Compound  Space group  Case  Theory  Remark  Highest Γ-point phonon frequency [cm⁻¹]  experiment
TaRuRhCu  P4mm  -  DFT (PBEsol)  without LO-TO splitting  233  -
delafossite CuAlO2  R-3m  at 8 GPa  DFT (PBEsol)  without LO-TO splitting  790  CuAlO2 (delafossite, R-3m) at ambient pressure: highest zone-centre phonon 767 cm⁻¹ (powder, Raman spectroscopy)
alpha-GeTe  -  (11-20) plane strained biaxially by +2%  DFT (PBEsol)  without LO-TO splitting  131  unstrained GeTe (rhombohedral ferroelectric, R3m): highest zone-centre phonon 127 cm⁻¹ (Raman scattering)
LuPd2Sn  Fm-3m, cubic  -  PET-OMAD-S (machine-learned potential)  without LO-TO splitting  131  -